DFT results

With vdW-DF-cx, we obtain for CoNiAgIr (space group Pmm2, #25) (ε_[010] = +1%, uniaxial) a net moment of 0.67 μB/atom.
With DD-r2SCANH, we obtain for YPbO2Cl (space group I4mm) a calculated smallest direct gap of 5.260 eV.
With LDA (VWN), we obtain for CsNaPH (space group P3m1, #156) (at 3 gigapascals) a calculated smallest direct gap of 1.528 eV.
Calculations on V$_{4}$MoC$_{4}$ (space group I4/m, #87) with r2SCAN yield a volume of 10.0 Å³/atom.
Calculations on ZrPdGeSi (space group Pmn2$_{1}$, #31) (constrained to the ZrNiGeSi lattice) with r2SCAN yield a phonon-limited resistivity at 300 K of 60.3 μΩ cm.
Calculations on LaRuGe (space group P63/mmc) with MACE-MPA-0 (machine-learned potential) yield a volume of 22.4 Å³/atom.
Calculations on GaFeN8 (space group P-1) with r2SCAN (remark: doubtful: two programs disagree under PBEsol) yield an energy of formation of 0.58 eV/atom.
With r2SCAN, we obtain for SnPb$_{5}$Si$_{2}$ (space group I$\bar{4}$, #82) a volume of 34.7 Å³/atom.
With PET-OMAD-S (machine-learned potential), we obtain for Ga$_{3}$AlAs$_{2}$N$_{2}$ (space group Cmm2, #35) an energy of formation of -0.28 eV/atom.
Calculations on PbGe$_{3}$Si$_{2}$N$_{8}$ (space group R$\bar{3}$m, #166) with PBEsol yield a bulk modulus of 228 GPa.
With HISS, we obtain for In$_{6}$P$_{5}$N (space group C222, #21) a calculated smallest direct gap of 1.125 eV.
Calculations on zinc telluride (ZnTe) (space group P6$_{4}$22, #181) ((11$\bar{2}$0)-plane biaxial strain: -2.4%) with WC yield a lowest optical phonon at the zone centre (negative if imaginary) of 13.71 cm⁻¹.
Calculations on TeSe$_{3}$O (space group P1, #1) ((010)-plane biaxial strain: -1%) with HSE06 yield a lattice constant a of 4.454 Å, a lattice constant b of 6.531 Å, a lattice constant c of 10.35 Å, a density of 4.349 g/cm³, a mean distance to the nearest neighbour of 2.163 Å and a shortest distance from Te to its first shell of neighbours of 1.828 Å.
Calculations on PbB$_{2}$SnO$_{6}$ (space group R$\bar{3}$, #148) (ε_[0001] = +1%, uniaxial) with PBEsol yield a volume of 12.1 Å³/atom.
With rev-vdW-DF2, we obtain for NaTlS (space group P4/nmm, #129) (constrained to the AgTlS lattice) a lowest optical phonon at the zone centre (negative if imaginary) of 44.02 cm⁻¹.
With HSE06, we obtain for Ba$_{2}$Y$_{2}$O$_{5}$ (space group C2/m, #12) (ε_[100] = -1.5%, uniaxial) a calculated smallest direct gap of 4.476 eV.
Calculations on RuSn$_{2}$ (space group I4/mcm, #140) ((100)-plane biaxial strain: -1.6%) with PET-OMat-S (machine-learned potential) yield a volume of 19.7 Å³/atom. Experimentally, unstrained RuSn2 (I4/mcm) has a volume of 19.37 Å³/atom (diffraction).
Calculations on ScSeCl (space group Pmmn, #59) with r2SCAN+D3(BJ) yield a lattice constant a of 3.741 Å, a lattice constant b of 5.343 Å, a lattice constant c of 7.391 Å, a density of 3.583 g/cm³ and a mean distance to the nearest neighbour of 2.562 Å.
With PET-OMat-S (machine-learned potential), we obtain for ZrMoRu (space group I4mm, #107) a bulk modulus of 180 GPa.
Calculations on Pd$_{3}$Hf (space group Pm$\bar{3}$m, #221) with PBEsol yield a shear modulus (Hill average) of 96.09 GPa, a Young's modulus (Hill average) of 249.6 GPa, an elastic constant C11 of 305.6 GPa, an elastic constant C12 of 157.1 GPa, an elastic constant C44 of 114.2 GPa and a highest zone-centre vibration of the computed cell of 230.1 cm⁻¹.
With MACE-MPA-0 (machine-learned potential), we obtain for Be$_{5}$Zn (space group F$\bar{4}$3m, #216) a longitudinal speed of sound in a polycrystal of 8.855 km/s, a transverse speed of sound in a polycrystal of 5.754 km/s and an elastic Debye temperature of 910.3 K.
With CHGNet 0.3.0 (machine-learned potential), we obtain for hcp Ni (space group P63/mmc) a volume of 10.7 Å³/atom. Experimentally, Ni (Fm-3m) has a volume of 10.94 Å³/atom (293 K, diffraction).
With r2SCAN, we obtain for tetragonal AIS ((001)-plane biaxial strain: -4.5%) a lattice constant a of 5.627 Å, a lattice constant c of 12.09 Å, a density of 4.977 g/cm³, a mean distance to the nearest neighbour of 2.486 Å, a shortest distance from S to its first shell of neighbours of 2.473 Å and a longest distance from S to its first shell of neighbours of 2.524 Å. Experimentally, unstrained AgInS2 (chalcopyrite, I-42d) has a = 5.82 Å (300 K) and a density of 5 g/cm³ (X-ray).
With PBEsol+DMFT, we obtain for GaVO4 (space group Fd-3m) a calculated band gap of 3.83 eV.
With PBEsol, we obtain for CaY$_{3}$Pt$_{4}$Cd$_{2}$ (space group C2, #5) an energy of formation of -0.93 eV/atom.
Calculations on TiMoTe$_{4}$ (space group Pmmn, #59) with rVV10 yield a bulk modulus of 38 GPa.
With r2SCAN+D3(BJ)-ATM+SOC, we obtain for SrTlAlTeSe3 (space group Aem2) a mean electron mass of 0.18 m_e.
Calculations on Cs2RbK3At6 (space group Cm, monoclinic) with PBEsol yield a calculated band gap of 2.96 eV.
Calculations on BaBiS$_{3}$ (space group Imma, #74) with PBEsol yield an energy of formation of -0.92 eV/atom.
Calculations on B$_{3}$PAsSb (space group Cm, #8) (ε_[100] = -1.6%, uniaxial) with PBEsol yield a volume of 14.0 Å³/atom.
Calculations on MoRu$_{2}$Ni (space group P$\bar{6}$m2, #187) (at 1.5 gigapascals) with vdW-DF-cx yield a density of states within about 0.2 eV of the Fermi level of 1.325 states/eV per atom and a mean Fermi velocity of 3.081 10⁵ m/s.
With PBEsol, we obtain for ZnSc4Zr (space group P4/mmm) a resistivity times mean free path, ρλ (in the basal plane) of 16.41 10⁻¹⁶ Ω m², a resistivity times mean free path, ρλ (along c) of 16.62 10⁻¹⁶ Ω m², a Poisson's ratio (Hill average) of 0.264, a longitudinal speed of sound in a polycrystal of 5.198 km/s, a transverse speed of sound in a polycrystal of 2.942 km/s and an elastic Debye temperature of 349.8 K.